Calculated properties

| compound | space group | case | theory | remark | result | experimental value |
|---|---|---|---|---|---|---|
| ordered Sn₀.₃₇₅Si₀.₆₂₅ | Amm2, orthorhombic | - | GGA-PBEsol | - | lattice parameter along the a axis 4.142 angstrom; b-axis length 8.200 angstrom; lattice parameter c 11.75 angstrom | - |
| WSSe | Cm, monoclinic | freestanding sheet, 2-layer | PET-OMat-S+D3(BJ) (machine-learned potential) | - | cleavage energy 0.58 J/m2 | - |
| NaLiCl2 | P4/mmm | (110) surface, 8.1 Å film | GGA-PBEsol | - | conduction band minimum below the vacuum level 1.41 eV | - |
| KZnLaH6 | P3m1 | neutral K vacancy, 54-atom cell, from the pure elements | r²SCAN | - | formation energy E_f 2.42 eV | - |
| Al₄TaTi | P2/m, monoclinic | - | GGA-PBE | - | average DOS within approximately ±0.4 eV of the Fermi level 0.419 states/eV per atom | - |
| Al2Se3 | R3 | neutral Al interstitial, 40-atom cell | PBE+D4 | doubtful | net spin magnetic moment per cell 0.500 μB; largest single-site spin moment (m_max) 0.149 μB | - |
| Ta₂LuYO₈ | P2, monoclinic | Ti_Ta (site 2 of 2), 1-in-4 replacement | HSEsol | - | calculated widest band gap in the vicinity of the Fermi level 4.455 eV; calculated gap between the highest occupied and lowest unoccupied levels 0.261 eV; net spin magnetic moment per cell 1 μB; largest single-site spin moment (m_max) 0.272 μB | - |
| (101̄0) anti-CdI2-type Ta₂C surface | - | d_slab = 5.4 Å | GGA-PBEsol | - | surface energy γ 3.84 J/m2 | - |
| GeSb₂Se₄ | - | neutral v_Se (site 4 of 4) in a sheet, 28-atom supercell | rev-vdW-DF2 | doubtful | IP 4.95 eV | - |
| K3B2Ta3O12 | P-62m | - | MACE-MPA-0 (machine-learned potential) | - | formation energy -2.81 eV atom⁻¹ | - |
| (010) Al₂Ti₂CN surface | Imm2, orthorhombic | d_slab = 6.2 Å | GGA-PBE | - | E_vac − EF 3.83 eV | - |
| (010) Zn₂MgO₃ surface | Imm2, orthorhombic | d_slab = 4.8 Å | rigid-ion Morse (force field) | - | surface energy γ 1.29 J/m2 | - |
| ordered Si₂.₂₅Ge₀.₇₅N₄ | P1, triclinic | neutral v_N (site 5 of 16), 28-atom supercell | GGA-PBE | - | mean outward NN displacement Δr around the defect -0.082 angstrom; maximum host-atom displacement 0.127 angstrom | - |
| InAg₃ | C2/m, monoclinic | - | PET-OMat-S (machine-learned potential) | - | mean atomic volume 19.3 Å³/atom | InAg3 (Pm-3m): volume 17.79 Å³/atom (diffraction) |
| (100) CdMg₂O₃ surface | C2/m, monoclinic | d_slab = 19.8 Å | GGA-PBEsol | - | surface energy γ 0.69 J/m2 | - |
| ordered Ge₀.₄Si₀.₆ | P1̄, triclinic | In_Ge (next to 2 Ge and 2 Si), 1-in-16 replacement | PET-MAD-S 1.6 (machine-learned potential) | - | substitution energy E_sub 0.73 eV | - |
| ScSb₃Se₂Te₄ | Pm, monoclinic | freestanding sheet, 1-layer | PBE+D3(BJ) | - | electron band mass 0.15 m₀ | - |
| hcp Ni | - | Cu_Ni, with 2.78% copper | r²SCAN | - | average DOS within approximately ±0.4 eV of the Fermi level 1.433 states/eV per atom; spin polarization ratio near the Fermi energy -78.50 %; net spin magnetic moment per cell 23.33 μB; largest single-site spin moment (m_max) 0.762 μB | - |
| Lu₂PBi | R3̄m, rhombohedral | - | MACE-MPA-0 (machine-learned potential) | - | C44 63.07 GPa; Hill-averaged Poisson ratio 0.272; longitudinal sound velocity vl (polycrystalline) 3.512 km/s; aggregate shear-wave velocity VS 1.967 km/s; Debye temperature from elastic constants 223.1 K | - |
| ordered Ga₀.₂₅Al₀.₇₅Sb₀.₅As₀.₅ | Amm2, orthorhombic | - | GGA-PBEsol | - | calculated bandgap energy 0.39 eV | - |
| TaYO₄ | P2₁, monoclinic | neutral Ta_Y, 24-atom supercell | PBE0@PBE | - | calculated widest band gap in the vicinity of the Fermi level 4.970 eV; calculated gap between the highest occupied and lowest unoccupied levels 0.765 eV | undoped TaYO4 (phase not stated): optical gap 5.0 eV (luminescence excitation spectrum) |
| tetragonal scheelite KO₄I | - | neutral v_K, relative to the pure elements, supercell of 24 atoms | PET-OMat-S+D3(BJ) (machine-learned potential) | - | formation energy E_f 6.10 eV | - |
| Li2CuAgGa4S8 | Amm2 | - | HSE06 | - | calculated bandgap energy 2.45 eV | - |
| ordered AlTe₀.₅Se₀.₃₇₅S₀.₁₂₅ | - | freestanding sheet | r²SCAN | - | mean NN distance 2.519 angstrom; z_max − z_min of the atomic positions 5.008 angstrom; lattice parameter along the a axis 7.811 angstrom; mean interatomic distance between selenium and its 3 nearest neighbouring atoms 2.506 angstrom; mean interatomic distance between sulfur and its 3 nearest neighbouring atoms 2.387 angstrom | - |
| AgSnSe2 | R-3m | (11-20) surface, 8.1 Å film | GGA-PBE | - | mean NN distance 2.633 angstrom; vertical distance between the film's topmost and bottommost nuclei 6.325 angstrom; minimum interatomic distance 2.495 angstrom | - |
| (010) Ga₂InN₃ surface | Cm, monoclinic | d_slab = 15.0 Å | HSE06@PBE | - | IP 6.02 eV | - |
| Sr2HfZrS2O4 | I4/m | - | GGA-PBE | doubtful | direction-averaged hole mass mh (harmonic mean) 3.285 m₀ | - |
| (101̄1) CaAl2Si2-type Cd₂BaAs₂ surface | - | d_slab = 10.6 Å | HSE06 | - | IP 4.07 eV | - |
| IrLaSi₃ | I4mm, tetragonal | neutral v_Si (5-fold site), relative to the pure elements, supercell of 45 atoms | r²SCAN | - | formation energy E_f 1.89 eV | - |
| CoIr3Ga12 | Amm2 | - | MACE-MPA-0 (machine-learned potential) | - | aggregate shear-wave velocity VS 2.399 km/s; Debye temperature from elastic constants 307.9 K | - |
| ordered Hf₀.₂₅Ti₀.₇₅O₂ | Cm, monoclinic | N_O (site 2 of 8), with 12.5% nitrogen | HSE06+D3(BJ) | doubtful | calculated widest band gap in the vicinity of the Fermi level 2.066 eV | - |
| HfZrWN3 | Imm2 | (010) surface, 8.9 Å film | LDA | - | E_vac − EF 2.82 eV | - |